CdZnSeTe (space group R3m), (11-20) surface, 4.3 Å film by DFT (PBEsol) => surface energy σ 0.3 J m-2
SnPb3Te4 (space group Pm-3m) by DFT (PBE) => Debye temperature from elastic constants 184.2 K
Ga$_2$InAsSb$_2$ (space group P3m1, trigonal), (11$\bar{2}$0) surface, 8.6 Å thick film by PBE+D4 (remark: doubtful: it includes the strain energy of another functional's geometry) => surface energy σ 0.6 J m-2
monoclinic NbYO$_4$ by r2SCAN+D3(BJ)-ATM => calculated energy band gap 4.1 eV [experiment: band gap = 4.1 eV (powder, absorption edge and luminescence excitation)]